r²SCAN run on ordered Cd0.4Hg0.2Zn0.4Te (space group Cm, No. 8) finished: cell length a = 7.808 Å, b lattice parameter = 4.509 Å, c = 18.68 Å
r²SCAN run on AuCuNi3Sn2 (space group Cm, No. 8) finished: cell length a = 11.77 Å, b lattice parameter = 3.944 Å, c = 5.132 Å, calculated density = 10.17 g/cm³, average nearest-neighbor distance = 2.472 Å, cell angle beta (conventional cell) = 112.5 deg
PBEsol run on Fe6Pt2PdNi (space group P4mm, No. 99) finished: cell length a = 2.669 Å, c = 17.49 Å
HSE06 run on CdZn2STe2 (space group P3m1) finished: cell length a = 4.291 Å, c = 10.45 Å, calculated density = 5.286 g/cm³, average nearest-neighbor distance = 2.536 Å, shortest interatomic distance d_min = 2.344 Å
r²SCAN run on CsHS (space group I4/m, No. 87) finished: cell length a = 8.298 Å, c = 9.173 Å [observed: a = 8.202, c = 9.024 Å (powder diffraction)]
r²SCAN run on Sn5Ge5Si2 (space group Pm, No. 6), point defect Al_Ge (next to 2 Ge and 2 Sn), on 1 of 10 sublattice sites finished: cell length a = 7.385 Å, b lattice parameter = 4.248 Å, c = 10.43 Å, doped-site bond distance d_avg, averaged over the 4 nearest neighbours = 2.594 Å, relative change in mean atomic volume = 0.143 %
r²SCAN run on TaCoSi (space group F-43m), Zr substituting for Ta, 1 in 8 finished: cell length a = 5.614 Å, doped-site bond distance d_avg, averaged over the 4 nearest neighbours = 2.488 Å, relative change in mean atomic volume = 1.200 %
r²SCAN run on La6In2NO (space group Fm-3m, No. 225), point defect Sn_In, on 1 of 8 sublattice sites finished: cell length a = 10.21 Å, doped-site bond distance d_avg, averaged over the 12 nearest neighbours = 3.602 Å, relative change in mean atomic volume = -0.208 %